Simulation summary

Ga5As4Sb in #119 | PET-OMat-S (machine-learned potential) | bulk modulus 56 GPa
TaSc2C2 in #15 | DFT-PBEsol | resistivity at 300 K 27 μΩ cm
ScGd3O in #221 | optB86b-vdW+U (remark: not the ground state) | net moment 4.4 μB per atom
SnPb5Te6 in #12 | SCAN | hole mass (harmonic mean over directions) 0.097 m_e
V2ZrB6 in #191 | DFT-PBEsol | resistivity at 300 K 10 μΩ cm
Mg3CuNi2 in #164 | DFT-HSE06 (remark: without LO-TO splitting) | top optical phonon 297 cm⁻¹
CuIrZr in #63, at p = 5 GPa | SevenNet-0 (machine-learned potential) (remark: without LO-TO splitting) | top optical phonon 208 cm⁻¹
SnMnZn in #129 | DFT-PBEsol (remark: not the ground state) | energy of formation 0.0 eV per atom
Al2InP3 in #119 | DFT-r2SCAN | volume 22 Å³ per atom
CuWNbTi in #47 | DFT-r2SCAN | volume 16 Å³ per atom
Al5InN6 in #156 | TPSSh | calculated smallest direct gap 2.144 eV
Ca2Fe3CoSi4 in C222 | DFT-PBEsol | volume 15 Å³ per atom
Zr2SnSe3Te3 in #8 | DFT-r2SCAN (remark: doubtful: it includes the strain energy of another functional's geometry) | energy of formation -0.9 eV per atom
TaP in #109 | optB88-vdW | calculated band gap 0.0 eV [measured: band gap 0 eV (metallic, no gap)]
Zn2KBO3Cl2 in #155 | DFT-HSE06 | lowest optical phonon at the zone centre (negative if imaginary) 46.32 cm⁻¹
SnGaYZn in #47 | vdW-DF3-opt2 | density of states within about 0.2 eV of the Fermi level 0.447 states/eV per atom
Al3W in #123 | DFT-PBEsol (remark: without LO-TO splitting) | top optical phonon 337 cm⁻¹
Al8P5Sb3 in Pm, +2.25% biaxial strain in the (010) plane, other dimensions held | MS-B86bl | calculated band gap 0.7 eV
AlTe in #160, at p = 4 GPa | r2SCAN+D3(BJ) (remark: doubtful) | lattice thermal conductivity along the c axis at 300 K 5.294 W/(m K)
ZnCa2F6 in #164 | mBEEF (remark: doubtful) | hole mass (harmonic mean over directions) 2.346 m_e
RbSr2NaCl6 in #146 | DFT-r2SCAN | static permittivity 6
VYO4 in #63 | GAM | mean electronic relative permittivity 3.819 | long-wavelength refractive index (mean over directions) 1.954 [measured: VYO4 (tetragonal, I41/amd): refractive index 2.1 (single crystal, average index)]
SrAuPtSi2 in I-4m2 | DFT-r2SCAN | resistivity times mean free path, ρλ (along c) 13.14 10⁻¹⁶ Ω m²
CuSiAsTe in #160 | DFT-HSE06 | density of states within about 0.2 eV of the Fermi level 0.155 states/eV per atom | mean Fermi velocity 4.128 10⁵ m/s